Computed values

- Al3P2As in P3m1, neutral P interstitial, under -1.2% of biaxial strain in the (0001) plane ({111} on the underlying cubic axes), 24-atom cell: rSCAN net spin moment of the cell 1 μB, largest spin moment on one atom 0.244 μB
- Cd2Zn2Sn3GeO12 in R3, rhombohedral: DFT (PBE) energy of formation -1.32 eV/atom
- ordered W0.5Mo0.5O3 in Pmn2_1, orthorhombic: DFT (PBE) hole mass (harmonic mean over directions) 1.770 m_e
- Mg3Au in P63/mmc, (0001) surface, 17.2 Å film: DFT (PBE) mean distance to the nearest neighbour 2.767 Å, distance between the film's outermost nuclei 15.60 Å, shortest distance between two atoms 2.712 Å
- ordered ZnS0.75Se0.25(11-20) surface in P3m1, trigonal, 9.5-Å-thick slab: PBE+D3 electron affinity 3.39 eV
- M'-type YTaO4, neutral Y on the Ta site (YTa), supercell size: 24 atoms: RPBE net spin moment of the cell 2 μB, largest spin moment on one atom 0.487 μB
- ordered Hf0.5Ti0.5N(11-20) surface in P-6m2, hexagonal, 9.1-Å-thick slab: DFT (PBEsol) work function 3.91 eV
- C5Si7 in P3m1, trigonal, H-on-C substitution (HC) (site 5 of 5), doped with 20% hydrogen: DFT (PBEsol) density of states within about 0.4 eV of the Fermi level 0.126 states/eV per atom
- Al2SbBi in P-4m2, neutral Al-on-Bi antisite, 32-atom cell, from the pure elements: PET-MAD-S 1.6 (machine-learned potential) defect formation energy 2.06 eV
- orthorhombic SrHfO3(100) surface in Pnma, orthorhombic, 11.5-Å-thick slab: DFT (PBEsol) (remark: doubtful) calculated smallest direct gap 3.712 eV; vs experimental value: SrHfO3 (Pnma): band gap 6.1 eV (film, spectroscopic ellipsometry)
- stannite Cu2CdSnS4 in I-42m, P substituting for S, 1 in 16: DFT (PBEsol) (remark: doubtful: it includes the strain energy of another functional's geometry) substitution energy 1.17 eV
- WTaS2Se2 in P3m1, trigonal, neutral Se on the Ta site (SeTa), supercell size: 24 atoms: optB88-vdW density of states within about 0.4 eV of the Fermi level 0.180 states/eV per atom
- InAuSb2(11-20) surface in R3m, rhombohedral, 9.0-Å-thick slab: DFT (PBE) density of states within about 0.2 eV of the Fermi level 0.579 states/eV per atom
- TaNbTe4Se4 in P2, monoclinic: PBE+SOC (remark: doubtful: it includes the strain energy of another functional's geometry) energy of formation -0.39 eV/atom
- wurtzite GaAs(10-10) surface, 6.9-Å-thick slab: HSE06@PBE electron affinity 3.55 eV; vs experimental value: GaAs (F-43m): electron affinity 4.07 eV (300 K)
- Ta3CN2(010) surface in Ama2, orthorhombic, 4.5-Å-thick slab: DFT (PBE) (remark: doubtful: it includes the strain energy of another functional's geometry) surface energy 3.55 J/m2
- Nb3Au in Pm-3n, Li substituting for Au, 1 in 8: r2SCAN meta-GGA density of states within about 0.4 eV of the Fermi level 1.079 states/eV per atom
- TeSe5 in P1, triclinic, neutral Se monovacancy (VSe) (site 2 of 5), tellurium-rich, 30 atoms/cell: PBEsol+D3(BJ) (remark: doubtful: it includes the strain energy of another functional's geometry) defect formation energy 1.61 eV
- PtNiSi2(010) surface in Pmc2_1, orthorhombic, 17.4-Å-thick slab: PET-OMat-S (machine-learned potential) surface energy 1.83 J/m2
- ordered GaSe0.5S0.5 in Cm, monoclinic, ultrathin sheet, 4 ML: r2SCAN+D3(BJ) cleavage energy 0.26 J/m2
- ordered In0.75Ga0.25P(11-20) surface in R3m, rhombohedral, 8.2-Å-thick slab: PBE+D3 electron affinity 3.75 eV
- MnTiI6 in R3, rhombohedral: DFT (PBE) hole mass (harmonic mean over directions) 0.963 m_e, largest spin moment on one atom 4.688 μB
- AgIn3 in P6_3/mmc, hexagonal, Ni-on-Ag substitution (NiAg), site fraction 1/6: PW91 density of states within about 0.4 eV of the Fermi level 0.425 states/eV per atom
- Zr2GeSi3 in C2/m, (001) surface, 22.3 Å film: DFT (PBE) mean distance to the nearest neighbour 2.578 Å, distance between the film's outermost nuclei 20.57 Å, shortest distance between two atoms 2.375 Å
- ordered Si0.5Ge0.5(11-20) surface in P3m1, trigonal, 6.0 Å thick hydrogen-passivated film: r2SCAN+SOC calculated band gap 1.70 eV; vs experimental value: Si0.5Ge0.5 (alloy, amorphous): optical gap 1.45 eV (film, hydrogenated a-Si,Ge:H, about 50 at.% Ge, glow discharge, Tauc plot)
- cubic AlP(110) surface, 7.8-Å-thick slab: HSE06 hybrid DFT calculated band gap 2.17 eV; vs experimental value: bulk AlP (F-43m): band gap 2.45 eV (300 K, indirect)
- LaSc2S3 in Immm, orthorhombic: AM05 density of states within about 0.4 eV of the Fermi level 0.555 states/eV per atom
- Ru2PtNi(110) surface in P4mm, tetragonal, 3.8-Å-thick slab: WC (remark: doubtful: it includes the strain energy of another functional's geometry) surface energy 2.76 J/m2
- ordered GaP0.5As0.5(100) surface in Pmn2_1, orthorhombic, 5.9-Å-thick slab: DFT (PBE) calculated smallest direct gap 1.364 eV; vs experimental value: GaP0.5As0.5 (alloy, F-43m): smallest direct gap 2.04 eV (polycrystal, 1e+17 carriers per cm³, 300 K, electroreflectance)
- NaSb(001) surface in P2_1/c, monoclinic, 5.5-Å-thick slab: r2SCAN meta-GGA electron affinity 2.22 eV
- MgZnCd4O6 in C2: SevenNet-0+D3(BJ) (machine-learned potential) shear modulus (Hill average) 22.51 GPa, Young's modulus (Hill average) 63.13 GPa, highest zone-centre vibration of the computed cell 512.6 cm⁻¹, energy of mixing from MgZn5O6 and MgCd5O6 in the C2 structure 5.857 meV/atom
- NiPt(11-20) surface in R-3m, rhombohedral, 6.7-Å-thick slab: DFT (PBEsol) density of states within about 0.2 eV of the Fermi level 1.604 states/eV per atom, spin polarisation near the Fermi level -54.52 %, largest spin moment on one atom 0.848 μB